DFT results

Compound & Symmetry & Method & Result & lab value \\
\hline
B2 YPd & - & DFT (r2SCAN) & ρ$_{calc}$ 7.58 g cm⁻³; ΔE vs. competing phases 35 meV atom⁻¹; cohesive energy 5.00 eV/atom; electronic density of states at the Fermi level N(E$_{F}$) 0.56 per eV per atom & - \\
ScAuSi & F-43m, cubic & r2SCAN+rVV10 & total magnetic moment per atom 0.00 μB/atom & - \\
strontium metatantalate & P4/mmm, tetragonal & r2SCAN, harmonic & r2SCAN frequency of the lowest optical mode at Γ (negative values denote imaginary frequencies) 64 cm^-1; highest Γ-point phonon frequency without LO-TO splitting (r2SCAN) 906 cm^-1; minimum r2SCAN phonon frequency at cell-doubling zone-boundary points (negative if imaginary) 31 cm^-1; frequency of the most unstable phonon mode from r2SCAN (negative, or 0 if all modes are stable) 0 cm^-1; highest frequency in the r²SCAN phonon dispersion 994 cm^-1; centre of gravity of the r²SCAN vibrational density of states 335 cm^-1 & - \\
Rb2PbF6 & P-3m1 & hybrid DFT (HSE06) & theoretical direct gap E$_{g}$^dir 5.67 eV & - \\
NaSrBi & P-62m, hexagonal & DFT (PBE) & formation energy from the elements -0.75 eV/atom & - \\
Co$_{2}$Ge$_{3}$Se$_{8}$ & I-4, tetragonal & a study of an altermagnet's splitting in HSE06 (with r2SCAN's k-mesh correction) & average altermagnetic spin splitting (HSE06) 0.079 eV & - \\
YbCuAs & P6$_{3}$/mmc, hexagonal & DFT (r2SCAN) & volume per atom 19.0 Å3/atom & - \\
SrTiGe & P4/nmm, tetragonal & DFT (PBE) & ρ$_{calc}$ 4.13 g cm⁻³; ΔE vs. competing phases 134 meV atom⁻¹; cohesive energy 4.00 eV/atom; electronic density of states at the Fermi level N(E$_{F}$) 0.98 per eV per atom & - \\
NaV$_{2}$Br$_{2}$Cl$_{4}$ & Pnn2, orthorhombic & DFT (r2SCAN) & total magnetic moment per atom 0.56 μB/atom & - \\
Cu2Sb-type MnZnSb & P4/nmm & DFT (PBE) & max. atomic moment 2.58 μB; spontaneous magnetization 0.54 T; spin polarization ratio at the Fermi energy (absolute value) 43 %; min(E$_{non}$-FM) − E$_{FM}$ 2 meV per magnetic atom & - \\
sodium tetrachloroberyllate & P2$_{1}$/m, monoclinic & DFT (PBE) & theoretical electronic band gap 5.07 eV & - \\
IrPSe & P213 & HSE06+D3 & formation energy from the elements -0.90 eV/atom & - \\
Ra$_{2}$BaCl$_{6}$ & P-3m1, trigonal & r2SCAN0 & volume per atom 34.5 Å3/atom & - \\
Cs$_{2}$SrCaBr$_{6}$ & P2$_{1}$/c, monoclinic & r2SCAN+rVV10 & volume per atom 37.9 Å3/atom & - \\
LuThPd$_{2}$ & Amm2, orthorhombic & DFT (PBE) & formation energy from the elements -0.85 eV/atom & - \\
lanthanum vanadite & R-3m, rhombohedral & PBE+U & formation energy from the elements -3.10 eV/atom & - \\
Rb$_{4}$Ni$_{3}$Cl$_{10}$ & I4/mmm, tetragonal & DFT (r2SCAN) & theoretical electronic band gap 2.11 eV & - \\
manganese aluminate spinel & Fd-3m, cubic & r2SCAN+U & max. atomic moment 4.01 μB; spontaneous magnetization 0.00 T; min(E$_{non}$-FM) − E$_{FM}$ -28.3 meV per magnetic atom & ordered moment 3.58 μB (spinel, for Mn, 4.2 K, tetrahedral site, inversion 0.042, not corrected for inversion, neutron diffraction) \\
Li4Pd2PbSi & P-4m2 & DFT (r2SCAN) & volume per atom 14.8 Å3/atom & - \\
BaSr$_{4}$O$_{5}$ & I4/mmm, tetragonal & hybrid DFT (HSE06) & theoretical electronic band gap 3.61 eV & - \\
TiMoBr2Cl4 & P2/c & r2SCAN+U+rVV10 & total magnetic moment per atom 0.00 μB/atom & - \\
Zr$_{2}$H & P-3m1, trigonal & DFT (r2SCAN) & ρ$_{calc}$ 6.12 g cm⁻³; ΔE vs. competing phases 84 meV atom⁻¹; cohesive energy 4.81 eV/atom; electronic density of states at the Fermi level N(E$_{F}$) 0.71 per eV per atom & - \\
BaNi$_{2}$Sb$_{2}$ & C2/m, monoclinic & DFT (r2SCAN) & formation energy from the elements -0.60 eV/atom & - \\
LiFeF$_{4}$ & C2, monoclinic & a study of an altermagnet's splitting in HSE06 (with r2SCAN+U's k-mesh correction) & average altermagnetic spin splitting (HSE06) 0.043 eV & - \\
Mn$_{4}$GeS$_{2}$ & I4/mmm, tetragonal & DFT (r2SCAN) & max. atomic moment 3.92 μB; spontaneous magnetization 0.00 T; min(E$_{non}$-FM) − E$_{FM}$ -375 meV per magnetic atom & - \\
YAsTe & Pnma & DFT (r2SCAN) & ρ$_{calc}$ 6.34 g cm⁻³; ΔE vs. competing phases -13 meV atom⁻¹; cohesive energy 4.45 eV/atom & - \\
MgFeF$_{6}$ & C2, monoclinic & r2SCAN+U & volume per atom 13.2 Å3/atom & - \\
K$_{5}$Ag$_{2}$Se$_{2}$Cl$_{3}$ & I4/mmm, tetragonal & hybrid DFT (HSE06) & theoretical direct gap E$_{g}$^dir 1.80 eV & - \\
GdIrSn & P-62m, hexagonal & DFT (PBE) & volume per atom 21.8 Å3/atom & - \\
alpha-germanium monosulfide & - & DFT (r2SCAN) & volume per atom 22.1 Å3/atom & volume 20.54 Å³/atom (diffraction) \\
NaOH & P213 & DFT (PBE) & ρ$_{calc}$ 1.75 g cm⁻³; ΔE vs. competing phases 39 meV atom⁻¹; cohesive energy 3.44 eV/atom & NaOH (Cmcm): density 2.03 g/cm³, cohesive energy 999.75 kJ/mol (enthalpy of atomisation at 298 K) \\
NiV5Se8 & P21/m & DFT (PBEsol) & formation energy from the elements -0.69 eV/atom & - \\